Q: What does MACE-MPA-0 (machine-learned potential) give for Al4WC5 (R-3m)?
A: The cell volume per atom is 10 A^3/atom.

Task: estimate the r2SCAN result for rhombohedral LiTaS3 (R3c).
Answer: cell volume per atom 19 A^3/atom

Q: What does LDA give for Sc2GaN3 (P-3m1)?
A: The cell volume per atom is 10 A^3/atom.

Q: What does PET-OMAD-S (machine-learned potential) give for cubic CsPbBr3 (Pm-3m)?
A: The cell volume per atom is 41 A^3/atom.
When it is measured, the volume is 40.45 Å³/atom (diffraction).

Task: estimate the PET-MAD-S 1.6 (machine-learned potential) result for orthorhombic AgZr2 (Cmmm).
Answer: cell volume per atom 21 A^3/atom
When AgZr2 (I4/mmm) is measured, the volume is 21.08 Å³/atom (diffraction).

Q: What does PBE+D3(BJ) give for α-SnO (P4/nmm) (+2.4% biaxial strain in the (001) plane)?
A: The cell volume per atom is 18 A^3/atom.
Experimentally, unstrained SnO (P4/nmm) has a volume of 17.48 Å³/atom (diffraction).

Task: estimate the PBEsol result for orthorhombic ScVSi2 (Pmc2_1) (under uniaxial strain of +1.5% in the [001] direction).
Answer: cell volume per atom 15 A^3/atom

Task: estimate the rigid-ion Morse (force field) result for cubic barium metatitanate (Pm-3m) (-1.2% equibiaxial strain in (111)).
Answer: cell volume per atom 13 A^3/atom
In experiments on unstrained BaTiO3 (Pm-3m), the volume is 13.14 Å³/atom (298 K, diffraction).

Task: estimate the PBE result for GaNbCGe (P3m1).
Answer: cell volume per atom 18 A^3/atom

Q: What does AM05 give for rhombohedral SrSiAs (R3)?
A: The cell volume per atom is 25 A^3/atom.

Q: What does SevenNet-0 (machine-learned potential) give for zinc-blende gallium(III) antimonide (F-43m) (+3% equibiaxial strain in (001))?
A: The cell volume per atom is 31 A^3/atom.

Task: estimate the PBE result for monoclinic In3GaSbAs3 (Pm) (-2.25% equibiaxial strain in (001)).
Answer: cell volume per atom 29 A^3/atom

Q: What does MACE-MPA-0 (machine-learned potential) give for orthorhombic Fe2Ga (Cmmm) (under 9 GPa)?
A: The cell volume per atom is 12 A^3/atom.

Q: What does PBE give for hexagonal V2InC (P6_3/mmc) (under uniaxial strain of -1.5% in the [1-100] direction)?
A: The cell volume per atom is 13 A^3/atom.

Q: What does GFN1-xTB (tight binding) give for Ag (Im-3m)?
A: The cell volume per atom is 19 A^3/atom.
As measured, Ag (Fm-3m) has a volume of 17.05 Å³/atom (293 K, diffraction).

Task: estimate the PBE result for rhombohedral PbSiGeC (R3m).
Answer: cell volume per atom 21 A^3/atom

Q: What does SevenNet-0+D3(BJ) (machine-learned potential) give for MgZnSc4O8 (F-43m)?
A: The cell volume per atom is 12 A^3/atom.

Task: estimate the PBE+U result for tetragonal Ca3IrNiO7 (I4mm).
Answer: cell volume per atom 12 A^3/atom

Task: estimate the PBE result for tetragonal calcium metatantalate (P4_2/mnm).
Answer: cell volume per atom 13 A^3/atom
As measured, CaTa2O6 (Pnma) has a volume of 12.41 Å³/atom (diffraction).

Q: What does PBE give for orthorhombic Hf3RuNi2Ge3 (Amm2)?
A: The cell volume per atom is 16 A^3/atom.

Q: What does PBEsol give for trigonal HfMo3N4 (P-3m1)?
A: The cell volume per atom is 10 A^3/atom.

Task: estimate the PET-OMat-S (machine-learned potential) result for SnGe3Si2N8 (Imm2) (+1% biaxial strain in the (001) plane).
Answer: cell volume per atom 10 A^3/atom

Q: What does SevenNet-l3i5 (machine-learned potential) give for rhombohedral hafnium titanate (R-3m)?
A: The cell volume per atom is 10 A^3/atom.

Q: What does MACE-MPA-0+D3(BJ) (machine-learned potential) give for hexagonal GeSiC2 (P-6m2) (under 4 GPa)?
A: The cell volume per atom is 13 A^3/atom.

Task: estimate the PBEsol result for orthorhombic GaAl3As4 (Amm2) (under uniaxial strain of +3% in the [100] direction).
Answer: cell volume per atom 23 A^3/atom

Task: estimate the PET-OMAD-S (machine-learned potential) result for tetragonal thallium monotelluride (I4/mcm).
Answer: cell volume per atom 31 A^3/atom
In experiments on TlTe (I4/mcm), the volume is 32.37 Å³/atom (diffraction).

Task: estimate the LDA result for hexagonal TaNb5N6 (P-62m) (+0.8% equibiaxial strain in (0001)).
Answer: cell volume per atom 11 A^3/atom

Task: estimate the MACE-MPA-0 (machine-learned potential) result for ZrTi2N3 (Immm) (-3% biaxial strain in the (001) plane).
Answer: cell volume per atom 10 A^3/atom

Task: estimate the PET-OMat-S (machine-learned potential) result for orthorhombic BaCoSO (Cmcm) (+1% equibiaxial strain in (100)).
Answer: cell volume per atom 21 A^3/atom

Task: estimate the PBEsol result for tetragonal HfAlC2 (P4/mmm).
Answer: cell volume per atom 11 A^3/atom

Task: estimate the SevenNet-l3i5 (machine-learned potential) result for cubic hafnium(IV) telluride (Fd-3m).
Answer: cell volume per atom 32 A^3/atom

Q: What does PBE+D3(BJ) give for Bi2TeSe (P3m1) (-4.5% uniaxial strain along [1-100])?
A: The cell volume per atom is 31 A^3/atom.